First-principles data

According to B3LYP, a neutral vacant O site ($\mathrm{Va_{O}}$) (next to 1 Cu and 3 Ga) in Cu$_{2}$InGaO$_{4}$ (P$\bar{3}$m1) (32-atom simulation cell) has a calculated largest eigenvalue gap in the neighborhood of the Fermi level of 2.302 eV and a calculated energy separation between the highest filled and lowest empty states of 2.302 eV.
According to HSE06, SnSi$_{5}$C$_{6}$ (P3m1) has a calculated largest eigenvalue gap in the neighborhood of the Fermi level of 1.760 eV and a calculated energy separation between the highest filled and lowest empty states of 1.760 eV.
According to HSE06@PBE, HfZr3O8 (Amm2) has a calculated largest eigenvalue gap in the neighborhood of the Fermi level of 6.148 eV and a calculated energy separation between the highest filled and lowest empty states of 6.148 eV.
In the lab, undoped SrTiO3 (Pm-3m) shows a band gap of 3.2 eV (bulk). According to PBEsol, a neutral Sr-on-Ti antisite defect ($\mathrm{Sr_{Ti}}$) in tausonite (strontium titanate) (40-atom simulation cell) has a calculated largest eigenvalue gap in the neighborhood of the Fermi level of 1.985 eV and a calculated energy separation between the highest filled and lowest empty states of 0.000 eV.
At the r2SCAN level, Sc3AlN4 (C2/m) shows a calculated largest eigenvalue gap in the neighborhood of the Fermi level of 0.684 eV and a calculated energy separation between the highest filled and lowest empty states of 0.684 eV.
According to HSE06@PBE, In3AlP2As2 (Pmm2) has a calculated largest eigenvalue gap in the neighborhood of the Fermi level of 1.213 eV and a calculated energy separation between the highest filled and lowest empty states of 1.213 eV.
According to HSE06@PBE, RbNaH$_{2}$O$_{2}$ (Pm) (+1% biaxial strain in the (001) plane, indexed on the ordered cell) has a calculated largest eigenvalue gap in the neighborhood of the Fermi level of 4.222 eV and a calculated energy separation between the highest filled and lowest empty states of 4.222 eV.
Experimentally, Cu2O (Pn-3m) has a band gap of 2.2 eV (direct). According to PBE0, cuprite cuprous oxide has a calculated largest eigenvalue gap in the neighborhood of the Fermi level of 2.685 eV and a calculated energy separation between the highest filled and lowest empty states of 2.685 eV.
When MgZn2O3 (alloy, P63mc) is measured, the band gap is 3.99 eV (film, optical transmission). According to PBE0@PBE, MgZn$_{2}$O$_{3}$ (P3m1) ((0001) biaxial strain ε = +0.75% (a {111} plane of the underlying cubic structure)) has a calculated largest eigenvalue gap in the neighborhood of the Fermi level of 3.693 eV and a calculated energy separation between the highest filled and lowest empty states of 3.693 eV.
At the HSE06@PBE level, a neutral Si-on-Ge antisite defect ($\mathrm{Si_{Ge}}$) (site 5 of 9) in Ge$_{9}$Si (Cm) (30-atom simulation cell) shows a calculated largest eigenvalue gap in the neighborhood of the Fermi level of 0.953 eV and a calculated energy separation between the highest filled and lowest empty states of 0.953 eV.
At the HSE06@PBE level, Ca substituting for Ba in Ba2HfZrO6 (P4/mmm) (1 in 6) shows a calculated largest eigenvalue gap in the neighborhood of the Fermi level of 5.278 eV and a calculated energy separation between the highest filled and lowest empty states of 5.278 eV.
At the PBE level, a neutral vacant Zn site ($\mathrm{Va_{Zn}}$) in perovskite potassium zinc fluoride (Pm$\bar{3}$m) (35-atom simulation cell) shows a calculated largest eigenvalue gap in the neighborhood of the Fermi level of 4.464 eV and a calculated energy separation between the highest filled and lowest empty states of 0.000 eV.